PBE gives rhombohedral Ga2InO6Sc (R3) (+0.8% equibiaxial strain in (0001)) an E_strained − E_unstrained of 1.446 meV/atom and an average in-plane stress (σ_xx + σ_yy)/2 (tensile > 0) of 2.789 GPa.
HSE06@PBE gives RbAu3Se2 (P-3m1) (+1.2% biaxial strain in the (0001) plane) a computed band gap of 1.81 eV.
PBEsol gives AgCuAl2 (Pmmm) (on the lattice of AgCuIn2) an average distance from each atom to its closest neighbor of 2.852 Å and an average Al-site bond length (11 nearest neighbors) of 2.925 Å.
RPBE predicts that C54 Si2Ti (at 8 GPa) has an electronic DOS in a window of about ±0.2 eV centered on the Fermi energy of 0.351 states/eV per atom.
PBEsol gives rhombohedral CaGa2O6Pb (R-3) (at 3 GPa) (remark: doubtful) a m_h* (harmonic average over directions) of 2.304 m_e.
PBE gives CsKF2 (R-3m) an enthalpy of formation of -2.65 eV per atom.
Experimentally, unstrained BaMnSb2 (I4/mmm) has a volume of 31.22 Å³/atom (diffraction). r2SCAN gives tetragonal BaMnSb2 (I4/mmm) (-1.5% strain applied along the [110] axis) a cell volume per atom of 30.8 A^3/atom.
PBE+D4 predicts that hexagonal CsI (P6_3/mmc) (at 1 GPa) has a single-crystal elastic constant C33 of 23.42 GPa and a single-crystal elastic constant C44 of 10.95 GPa.
In experiments on Lu (P63/mmc), the volume is 29.50 Å³/atom (diffraction). RPBE gives Lu (P63/mmc) a cell volume per atom of 30.5 A^3/atom.
r2SCAN predicts that orthorhombic KO6ScZr2 (Amm2) (cell parameters taken from KScTi2O6) has an average distance from each atom to its closest neighbor of 2.002 Å and an average Zr-site bond length (6 nearest neighbors) of 1.989 Å.
PBE predicts that rhombohedral C3Hf2NTi2 (R3m) (uniaxial [1-100] strain of +1.6%, laterally clamped) has an average distance from each atom to its closest neighbor of 2.222 Å, a min. Ti–1NN distance of 2.163 Å and a maximum distance from Ti to its first-shell neighbors of 2.293 Å.
HSE06@PBE gives CdSnS2 (P-6m2) a computed direct band gap of 1.217 eV.
revPBE gives a two-dimensional crystal of Cl2NiO2Sn (uniaxially strained by +0.75% along a shortest lattice vector) a net magnetic moment μ of 0.33 μB per atom.
PET-OMat-S (machine-learned potential) predicts that orthorhombic CN2Ti3 (Immm) has an enthalpy of formation of -1.51 eV per atom.
AM05 predicts that Ti4Ni3P8 (P-4m2) (-2.4% biaxial strain in the (001) plane) has an electronic DOS in a window of about ±0.4 eV centered on the Fermi energy of 0.455 states/eV per atom.
PBEsol gives L12 Au3Pd (-3% strain applied along the [001] axis) (remark: doubtful) an electronic DOS in a window of about ±0.2 eV centered on the Fermi energy of 0.322 states/eV per atom.